r2SCAN+rVV10 predicts that triclinic C18H15AgN4O4 [#2] has a V/N of 9.6 A^3/atom. In the lab, C18H15AgN4O4 (P-1) shows a volume of 10.20 Å³/atom (294 K, diffraction).
r²SCAN predicts that monoclinic Ba8InGe2 [#12] has a dNN(Ba–Ge) of 3.27 angstrom and a dNN(Ba–In) of 3.56 angstrom.
r2SCAN+rVV10 predicts that trigonal LaCeGeI2 [#156] has a number of 5d electrons per lanthanum atom in filled states of 1.9, a number of 4f electrons per lanthanum atom in filled states of 0.2, a La 4f-band center vs. VBM (occupied states) of -1.44 eV, a number of 5d electrons per cerium atom in filled states of 1.8, a number of 4f electrons per cerium atom in filled states of 1.2 and a Ce 4f-band center vs. VBM (occupied states) of -0.10 eV.
r²SCAN predicts that tetragonal K4BiPu3O12 [#139] has an ab-plane hole mass of 8.2 m_e and a m*h,∥c of 2.1 m_e.
HSE predicts that PaTiO4Cl [C2/m] has a calculated min. direct gap of 4.13 eV, a bandgap calculated with spin–orbit coupling (SOC) of 3.94 eV and a calculated spin-orbit-corrected direct band-gap energy of 4.08 eV.
r²SCAN predicts that monoclinic Li3NbO4 [#13] has an effective electron mass at 16° to the ab-plane normal of 1.4 m_e, an electron effective mass along the b axis of 2.1 m_e and an electron effective mass in a direction tilted 16 degrees from the a axis of 3.2 m_e.
HSE gives tetragonal Sr2CoHfO6 [#123] a calculated Eg (one spin channel) of 2.08 eV.
r2SCAN+rVV10 gives monoclinic Li3InBr6 [#15] a V/N of 24.6 A^3/atom.
r²SCAN gives tetragonal Nb2Co2InBi [#122] an average QTAIM charge of Nb of 1.09 e, an average QTAIM charge of Co of -0.91 e, an average QTAIM charge of In of -0.05 e and an average QTAIM charge of Bi of -0.31 e.
r2SCAN+rVV10 predicts that monoclinic C12H8CuN4O2 [#4] has a number of 3d electrons per copper atom in filled states of 9.3, a Cu 3d-band center vs. VBM (occupied states) of -2.14 eV, a number of 2p electrons per carbon atom in filled states of 2.7, a C 2p-band center vs. VBM (occupied states) of -5.47 eV, a number of 2p electrons per oxygen atom in filled states of 4.7 and an O 2p-band center vs. VBM (occupied states) of -4.36 eV.
r²SCAN predicts that Y3IrCu3 [C2/m] has an imaginary dielectric function ε2 (interband only) at 3 eV of 11 and an imaginary dielectric function ε2 (interband only) at 5 eV of 6.0.
r2SCAN+U gives monoclinic KNaVO3 [#15] a net spin moment of 0.17 μB per atom.